PBEsol gives TiNbCN in No. 109 a formation energy of -1.2 eV per atom. PBEsol predicts that zinc-blende gallium phosphide in No. 216 (at 1.5 gigapascals) has a volume of 20 Å³ per atom. As measured, GaP (F-43m) at ambient pressure has a volume of 20.24 Å³/atom (diffraction). PBE0@PBE gives magnesium germanium nitride (MgGeN2) in No. 160 (-0.75% (0001) biaxial strain) a computed band gap of 2.2 eV. When MgGeN2 (Pna21) is measured, the band gap is 4.28 eV (film, optical transmittance). PBEsol predicts that AlB2N2P in No. 156 (+0.75% (0001) biaxial strain) has a lowest optical phonon at the zone centre (negative if imaginary) of 160.0 cm⁻¹. optB88-vdW gives V2CN in P3m1 (on the lattice of Nb2CN) a net magnetic moment of 0.7 μB per atom. PBEsol gives Al3NP2 in No. 44 a bulk modulus of 110 GPa. PBEsol predicts that the Rh-Cu-Al compound Rh2CuAl in No. 25 has a density of 9.400 g/cm³, a mean distance to the nearest neighbour of 2.569 Å, a lattice constant a of 2.747 Å, a lattice constant b of 4.074 Å, a lattice constant c of 4.678 Å and a mean distance from the Rh site to its 12 nearest neighbours of 2.649 Å. PBEsol gives B2 ruthenium aluminide in No. 221 a density of 8.070 g/cm³, a mean distance to the nearest neighbour of 2.577 Å, a lattice constant a of 2.976 Å and a mean distance from the Al site to its 8 nearest neighbours of 2.577 Å. As measured, RuAl (Pm-3m) has a density of 7.87 g/cm³ (CsCl type (B2), theoretical density) and a = 2.992 Å (quoted from Fleischer et al.). PET-MAD-S 1.6 (machine-learned potential) gives zinc-blende gallium arsenide in No. 216 (+1.5% [110]/[001] shear strain) an energy relative to the unstrained cell of 0.793 meV/atom and a shear stress of 0.758 GPa. GLLB-SC predicts that zinc-blende ZnTe (at 2 gigapascals) has a mean electron effective mass of 0.11 electron masses. Measurements on ZnTe (F-43m) at ambient pressure find an electron mass of 0.12 m_e (average weighted mass). PBE+D3(BJ) predicts that the Li-Cd compound LiCd in No. 227 (fixed LiAl cell) has a computed band gap of 0.0 eV. PBEsol gives the Mo-Ir compound MoIr3 in No. 187 a resistivity at 300 K of 13 μΩ cm. PBEsol gives full-Heusler ZrNi2Sn an elastic constant C44 of 76.15 GPa, a Poisson's ratio (Hill average) of 0.355, a longitudinal speed of sound in a polycrystal of 5.118 km/s, a transverse speed of sound in a polycrystal of 2.426 km/s and an elastic Debye temperature of 328.7 K. Experiment gives ZrNi2Sn (Fm-3m) a Debye temperature of 318 K (calorimetric, low-temperature specific heat). HSE06@PBE predicts that AgInTe2 in I-42d has a computed smallest direct gap of 0.881 eV. Experiment gives AgInTe2 (I-42d) a smallest direct gap of 1.12 eV (300 K, absorption). PET-OMat-S (machine-learned potential) gives the Ni-Cu compound NiCu3 in No. 123 a formation energy of 0.0 eV per atom. SevenNet-0 (machine-learned potential) gives the Ti-Nb-Mo-Ru compound TiNbMoRu in No. 216 a shear modulus (Hill average) of 29.30 GPa, a Young's modulus (Hill average) of 84.08 GPa, an elastic constant C11 of 260.5 GPa, an elastic constant C12 of 191.3 GPa, an elastic constant C44 of 26.23 GPa and a Poisson's ratio (Hill average) of 0.435. PBEsol gives fluorite-type PtGa2 in No. 225 (fixed AuGa2 cell) a mean distance to the nearest neighbour of 2.634 Å and a mean distance from the Pt site to its 8 nearest neighbours of 2.634 Å. PET-OMat-S (machine-learned potential) predicts that the zirconium tungsten nitride Zr3WN4 in No. 221 (remark: without LO-TO splitting) has a highest zone-center phonon frequency of 499 cm⁻¹. r2SCAN gives the Li-Ag-Pb compound Li2AgPb in No. 216 a density of states within about 0.2 eV of the Fermi level of 0.262 states/eV per atom and a mean Fermi velocity of 10.41 10⁵ m/s. PBEsol predicts that InBPSb in No. 156 (remark: without LO-TO splitting) has a highest zone-center phonon frequency of 658 cm⁻¹. PBEsol predicts that D022 titanium trialuminide (remark: without LO-TO splitting) has a highest zone-center phonon frequency of 351 cm⁻¹. PBEsol predicts that rock-salt scandium monosulfide (+3% (111) biaxial strain) has a lowest optical phonon at the zone centre (negative if imaginary) of 304.8 cm⁻¹. PBEsol gives the scandium aluminum nitride ScAlN2 in No. 156 (+2.4% (0001) biaxial strain) a lattice constant a of 3.407 Å, a lattice constant c of 4.884 Å, a density of 3.381 g/cm³, a mean distance to the nearest neighbour of 1.950 Å, a shortest distance from Al to its first shell of neighbours of 1.888 Å and a longest distance from Al to its first shell of neighbours of 2.002 Å. LDA predicts that NiSi2 in Fm-3m (at 20 GPa) has a computed band gap of 0.0 eV. r2SCAN gives the lanthanum yttrium copper oxide LaYCu2O4 in No. 10 a volume of 17 Å³ per atom. LDA predicts that the scandium indium nitride ScInN2 in No. 115 (+2% biaxial strain in (001), no Poisson relaxation) has a computed band gap of 1.2 eV. r2SCAN gives α-germanium telluride (+2% (0001) biaxial strain) a mean electron effective mass of 0.22 electron masses. GW (G₀W₀@PBE) gives tetragonal silicon disulfide in No. 122 a computed smallest direct gap of 4.356 eV. AM05 gives bct indium (at 1.5 gigapascals) a density of states within about 0.2 eV of the Fermi level of 0.432 states/eV per atom, a mean Fermi velocity of 15.50 10⁵ m/s, a Drude plasma energy (mean over directions) of 11.07 eV, a Drude plasma energy (in the basal plane) of 11.29 eV, a Drude plasma energy (along c) of 10.62 eV and a resistivity times mean free path, ρλ (mean over directions) of 6.707 10⁻¹⁶ Ω m². Experimentally, In (I4/mmm) at ambient pressure has a plasma energy of 10.9 eV (unrestricted Drude plus two-Lorentz fit). PBEsol gives PbSb2O6 in P-31m (+1% biaxial strain in the (0001) plane) a mean electron effective mass of 0.41 electron masses. LDA predicts that the Li-Au-Ga compound Li2AuGa in No. 216 has a density of states within about 0.2 eV of the Fermi level of 0.288 states/eV per atom and a mean Fermi velocity of 10.55 10⁵ m/s. PW91 predicts that the Ru-Cu compound Ru2Cu in No. 164 (fixed Ru2Ir cell) has a density of states within about 0.2 eV of the Fermi level of 1.220 states/eV per atom and a mean Fermi velocity of 3.759 10⁵ m/s.